Computed values

1. Fe2Sr3O4Cl2 [#139]: r2SCAN+U density 4.62 g/cm³, energy above competing phases 39 meV/atom
2. FeZr2Hf3Sb3 [#189]: r2SCAN+rVV10 theoretical band gap 0.0 eV
3. MoLiF6 [#148]: r2SCAN volume 13 Å³ per atom
4. AlMg3N3 [#10]: r2SCAN formation energy -1.1 eV per atom
5. Na2CdTe [Fm-3m]: r2SCAN+rVV10 volume 27 Å³ per atom
6. Mn2GeN3 [#36]: r2SCAN density 5.33 g/cm³, cohesive energy 4.49 eV/atom, states at Fermi level 0.082 per eV per atom
7. CrRbCl3 [#74]: r2SCAN+U+rVV10 theoretical band gap 1.3 eV
8. Cu2CaGe2 [#139]: r2SCAN+rVV10 density 6.10 g/cm³, energy above competing phases -46 meV/atom, cohesive energy 4.14 eV/atom, states at Fermi level 0.29 per eV per atom
9. EuIrSn2 [Cmcm]: r2SCAN density 10.43 g/cm³, energy above competing phases -40 meV/atom, cohesive energy 4.61 eV/atom, states at Fermi level 0.54 per eV per atom
10. CdAgTlSe2 [#119]: r2SCAN+rVV10 formation energy -0.4 eV per atom
11. Cr5CsTe3Se5 [#8]: r2SCAN largest atomic moment 3.03 μB, magnetisation 0.50 T, size of the spin polarisation at Fermi level 100 %, lead of parallel spins over the best other order -0.2 meV per magnetic atom
12. MnC2N2 [#215]: r2SCAN+rVV10 volume 22 Å³ per atom
13. Ag2Cu2Mn2La13 [#71]: r2SCAN magnetic moment 0.0 μB per atom
14. InNi [#191]: BEEF-vdW formation energy -0.2 eV per atom; vs experiment: formation enthalpy -47.3 kJ/mol (at 298 K)
15. AlFe3Co2O8 [#160]: r2SCAN+U volume 10 Å³ per atom
16. LiNi2MnO4 [P1]: r2SCAN+U magnetic moment 0.8 μB per atom
17. CaSrF4 [#166]: HSE06 theoretical band gap 9.0 eV
18. BeNi3Si4 [#160]: r2SCAN density 5.14 g/cm³, energy above competing phases 96 meV/atom, cohesive energy 4.89 eV/atom, states at Fermi level 0.18 per eV per atom
19. Na3(HSO4)(SO4)·H2O [#1]: r2SCAN magnetic moment 0.0 μB per atom
20. Fe3BiLi2O8 [#212], compare: mixture: PBEsol volume in PBEsol 10.53 Å³ per atom, formation energy in PBEsol -1.428 eV per atom, largest moment on an atom in PBEsol 2.73 μB
21. InCa2Li [#225]: r2SCAN volume 29 Å³ per atom
22. CmW4C4 [I4/m]: r2SCAN shear modulus 103.1 GPa, Young's modulus 269 GPa
23. Fe2NiNa2O5 [#10]: r2SCAN+U (remark: the magnetic order is undecided) largest atomic moment 4.03 μB, magnetisation 0.56 T, lead of parallel spins over the best other order -41 meV per magnetic atom
24. Mn4Rb2S5 [#12]: PBE theoretical least direct gap 1.15 eV
25. SnYGe [#63]: r2SCAN formation energy -0.7 eV per atom
26. CsSbAsF7 [P21]: r2SCAN+D3 volume 19 Å³ per atom
27. ZrCrOF5 [#63]: PBE density 3.25 g/cm³, energy above competing phases 113 meV/atom, cohesive energy 5.46 eV/atom
28. EuPO3F [#11]: r2SCAN+rVV10 (remark: the magnetic order is undecided) magnetic moment 1.2 μB per atom
29. CsBiF4 [P-3m1]: HSE06 formation energy -2.6 eV per atom
30. Zn3N2 [#224]: HSE06 volume 12 Å³ per atom
31. Ir5CaB4 [#42]: PBE volume 15 Å³ per atom
32. MnAc2LaO [#123]: r2SCAN volume 29 Å³ per atom